At the r²SCAN level, Zr3Pb (I4/mmm, No. 139) shows an atomic volume of 23.1 Å3/atom.
At the rev-vdW-DF2 level, AgSn5Sb3P (R3m, No. 160) shows an atomic volume of 26.8 Å3/atom.
According to r²SCAN, Ca3Co2O6 (C2/m, No. 12) has an atomic volume of 12.2 Å3/atom.
At the GGA-PBE level, T2-phase Ta5GeB2 shows an atomic volume of 14.4 Å3/atom.
At the GGA-PBEsol level, Lu2InC (P63/mmc, No. 194) shows an atomic volume of 20.4 Å3/atom.
At the rev-vdW-DF2 level, Li2TlO(OH) (Amm2) shows an atomic volume of 13.6 Å3/atom.
At the r²SCAN level, delafossite CuBO2 shows an atomic volume of 7.5 Å3/atom.
At the r²SCAN level, YTiO3Cl (C2/m) shows an atomic volume of 14.9 Å3/atom.
In the lab, Ba3Cd2Sb4 (C2/m) shows a volume of 34.31 Å³/atom (120 K, diffraction). At the r²SCAN+rVV10 level, Ba3Cd2Sb4 (C2/m) shows an atomic volume of 34.8 Å3/atom.
At the r²SCAN+rVV10 level, SrSb2SeF (I4/mmm) shows an atomic volume of 25.1 Å3/atom.
As measured, K2B4O7 (P-1) has a volume of 11.92 Å³/atom (diffraction). At the r²SCAN+rVV10 level, K2B4O7 (P-1) shows an atomic volume of 12.6 Å3/atom.
At the r²SCAN level, TiSn2O4 (P42/mbc) shows an atomic volume of 15.4 Å3/atom.
According to HSE, MgGa2O4 (R-3m, No. 166) has an atomic volume of 11.5 Å3/atom.
According to r²SCAN+rVV10, Sr2SnSe3S (Ama2, No. 40) has an atomic volume of 29.2 Å3/atom.
At the r²SCAN level, A15 Nb3Bi shows an atomic volume of 19.2 Å3/atom.
In the lab, HBO2 (P21/c) shows a volume of 8.79 Å³/atom (183 K, diffraction). At the r²SCAN+rVV10 level, HBO2 (Cc, No. 9) shows an atomic volume of 6.7 Å3/atom.
At the r²SCAN level, PaO2(IO3) (Pna21, No. 33) shows an atomic volume of 16.8 Å3/atom.
At the r²SCAN+rVV10 level, ordered LuMg0.5Cd1.5 (Pmm2, No. 25) shows an atomic volume of 23.0 Å3/atom.
At the r²SCAN+rVV10 level, La3BN (P3m1, No. 156) shows an atomic volume of 25.4 Å3/atom.
According to r²SCAN+rVV10, K2CrCl6 (I4/mmm) has an atomic volume of 24.4 Å3/atom.
At the r²SCAN level, Cu3TiSe4 (P-43m, No. 215) shows an atomic volume of 22.3 Å3/atom.
As measured, CsNb(PO4)2 (C2/m) has a volume of 16.70 Å³/atom (diffraction). At the r²SCAN level, CsNb(PO4)2 (C2/c, No. 15) shows an atomic volume of 16.9 Å3/atom.
When KSnSb (P63mc) is measured, the volume is 35.89 Å³/atom (diffraction). According to r²SCAN, KSnSb (P63mc) has an atomic volume of 36.8 Å3/atom.
According to r²SCAN+rVV10, CdSb2S3I2 (C2/m, No. 12) has an atomic volume of 29.6 Å3/atom.